DFT results

According to B3LYP, clausthalite (PbSe) has a formation energy of -0.67 eV/atom. Measurements on it find a formation enthalpy of -98.5 kJ/mol (298.15 K). According to r²SCAN+D3, B2 NiAl has a formation energy of -0.69 eV/atom. In the lab, it shows a formation enthalpy of -120 kJ/mol, or -0.623 eV per atom (give or take 0.041, by oxide melt solution calorimetry). According to PBE, alpha-FeP₄ has a formation energy of -0.41 eV/atom. At the rev-vdW-DF2 level, foordite (SnNb₂O₆) shows a formation energy of -2.54 eV/atom. At the r²SCAN level, MnPS₃ (C2/m) shows a formation energy of -0.67 eV/atom. According to revTPSS, Re₂Al (I4/mmm) has a formation energy of -0.24 eV/atom. According to optB86b-vdW, Zn₂Mo₃O₈ (P6₃mc) has a formation energy of -1.96 eV/atom. At the vdW-DF3-opt2 level, ZrCl₄ (P2/c) shows a formation energy of -2.01 eV/atom. Experiment gives it a formation enthalpy of -979.8 kJ/mol (monoclinic, 298 K).